Simulation summary

beta-Ge3N4 / WC / calculated E_gap: 2.1 eV
NbP [P6_3/mmc], NiAs-type before relaxation / DFT-PBE / incompressibility: 185 GPa [experimental value: NbP (I41md): bulk modulus = 207 GPa (synchrotron XRD in a diamond anvil cell)]
MnTaC2 [Amm2] / DFT-PBEsol / E_form: 0.4 eV atom⁻¹
In2Ga [Fmmm], Fmm2 ordering / SevenNet-0 (machine-learned potential) / cell volume per atom: 25 Å³ per atom
PtInTl [F-43m], same cell size and shape as PtInAl / DFT (LDA) / lowest Γ-point phonon frequency excluding acoustic modes (imaginary reported as negative): 159.9 1/cm
rock-salt CdS [Fm-3m] / DFT-PBEsol / longitudinal acoustic velocity (polycrystalline average): 4.717 km/s / polycrystalline shear wave velocity: 2.498 km/s / Debye temperature from elastic wave velocities: 308.4 K [experimental value: CdS (P63mc): longitudinal speed of sound = 4.5 km/s (single crystal, 300 K, piezoelectrically active mode); CdS (wurtzite, P63mc): transverse speed of sound = 1.84 km/s, Debye temperature = 219.32 K (from elastic constants)]
Hf4ZrC4P [R3m] / MACE-MPA-0 (machine-learned potential) / elastic stiffness coefficient c44: 154.0 GPa / ν_VRH: 0.242 / longitudinal acoustic velocity (polycrystalline average): 6.312 km/s / polycrystalline shear wave velocity: 3.684 km/s / Debye temperature from elastic wave velocities: 509.9 K
Sr2MnCoO6 [P4/mmm] / DFT-PBE / a: 3.805 Å / lattice parameter c: 7.820 Å / calculated density: 5.648 g/cm³ / average nearest-neighbor distance ⟨dNN⟩: 2.063 Å
SiGe5N8 [Pm] / SevenNet-0 (machine-learned potential) / cell volume per atom: 12 Å³ per atom
FePtNi6 [P4/mmm], (110) biaxial strain, ε = +0.5% / DFT-PBEsol / cell volume per atom: 11 Å³ per atom
ZnPb4Se5 [I-4m2] / DFT-PBEsol / a: 4.432 Å / lattice parameter c: 35.25 Å / calculated density: 6.183 g/cm³ / average nearest-neighbor distance ⟨dNN⟩: 2.798 Å
CdPb3Te4 [Pm-3m], +2.4% biaxial strain in the (001) plane, other dimensions held / DFT-PBEsol / energy relative to the unstrained structure: 13.37 meV atom⁻¹ / mean in-plane normal stress in the tension-positive convention: 2.609 GPa
KTaS3 [R3c] / DFT-r2SCAN (remark: doubtful) / average ε∞: 9.060 / polarization-averaged long-wavelength refractive index: 3.010
IrSe2 [P-3m1], (0001) biaxial strain, ε = +1.2% / DFT (LDA) / cell volume per atom: 19 Å³ per atom [experimental value: unstrained IrSe2 (Pnma): volume = 19.35 Å³/atom (diffraction)]
MgLa2TiO6 [P21/c], +1.5% biaxial strain in the (001) plane / PET-MAD-S 1.6 (machine-learned potential) / cell volume per atom: 12 Å³ per atom [experimental value: unstrained MgLa2TiO6 (P21/c): volume = 12.10 Å³/atom (diffraction)]
PtAg3Sn4 [P2/m] / r²SCAN+rVV10 / average DOS within approximately ±0.2 eV of the Fermi level: 0.343 states/eV per atom
Hf2SiGeO8 [Imm2] / DFT-r2SCAN / calculated density: 7.710 g/cm³ / average nearest-neighbor distance ⟨dNN⟩: 1.857 Å / a: 6.426 Å / length of lattice vector b: 6.498 Å / lattice parameter c: 6.041 Å / mean distance d_avg of the 6 nearest atoms from the Hf site: 2.056 Å
MgS [P6_3mc], (0001) biaxial strain, ε = -1.2% / DFT (LDA) / energy relative to the unstrained structure: 2.055 meV atom⁻¹ / mean in-plane normal stress in the tension-positive convention: -1.233 GPa
BiInO2S [I4mm] / DFT-PBE / cell volume per atom: 17 Å³ per atom
Rb2KNi2F7 [I4/mmm] / PBE+U / largest on-site spin moment: 1.830 Bohr magnetons
Hg2ZnTe3 [C2], +2% biaxial strain in (100), no Poisson relaxation / PET-OMat-S (machine-learned potential) / lowest Γ-point phonon frequency excluding acoustic modes (imaginary reported as negative): 21.14 1/cm
Mg3ScAg4 [Im-3m] / vdW-DF-C09 / N(EF): 0.620 states/eV per atom
O3-NaCoO2 [R-3m] / GW (G0W0@PBEsol) / calculated lowest direct bandgap: 1.802 eV
Ge3TiO8 [C2/m], same cell size and shape as Ge3SiO8 / DFT-r2SCAN / CBM effective mass: 1.52 m_e
PbSn4S5 [I4/mmm] / DFT-PBEsol / cell volume per atom: 24 Å³ per atom
KLaTi2O6 [P4/mmm] / DFT (LDA) / a: 3.852 Å / lattice parameter c: 7.747 Å / calculated density: 5.342 g/cm³ / average nearest-neighbor distance ⟨dNN⟩: 2.074 Å / minimum first-shell coordination distance d_min of La: 2.618 Å / longest La–neighbour distance in the first coordination sphere: 2.724 Å
alpha-GeTe / PET-MAD-S 1.6 (machine-learned potential) / elastic stiffness coefficient c44: 31.59 GPa / ν_VRH: 0.189 / longitudinal acoustic velocity (polycrystalline average): 3.260 km/s / polycrystalline shear wave velocity: 2.018 km/s / Debye temperature from elastic wave velocities: 218.6 K [experimental value: Poisson's ratio = 0.27 (resonant ultrasound spectroscopy at room temperature), longitudinal speed of sound = 3437 m/s, transverse speed of sound = 1.74 km/s (polycrystal, 300 K, resonant ultrasound), Debye temperature = 166 K (calorimetric, from liquid-helium-range heat capacity)]
LaCoO2Se [Pmm2], on the lattice of LaCoO2S / DFT-PBE / average DOS within approximately ±0.2 eV of the Fermi level: 0.572 states/eV per atom
SnSiO4 [Fmmm] / MACE-MPA-0 (machine-learned potential) / cell volume per atom: 23 Å³ per atom
NiO2, 2D sheet, under an in-plane biaxial strain of +1.5% / WC (remark: without LO-TO splitting) / maximum zone-center phonon frequency (no LO-TO splitting): 643 1/cm
WMoS4 [P-6m2], (0001) biaxial strain, ε = +1.5% / r²SCAN+rVV10 / orientationally averaged effective hole mass (harmonic average): 0.650 m_e / energy relative to the unstrained structure: 7.392 meV atom⁻¹ / mean in-plane normal stress in the tension-positive convention: 4.269 GPa
Ga8P7Sb [Cm], +4.5% [010] uniaxial strain, lateral dimensions fixed / DFT-PBE / average nearest-neighbor distance ⟨dNN⟩: 2.417 Å / minimum first-shell coordination distance d_min of P: 2.357 Å / longest P–neighbour distance in the first coordination sphere: 2.479 Å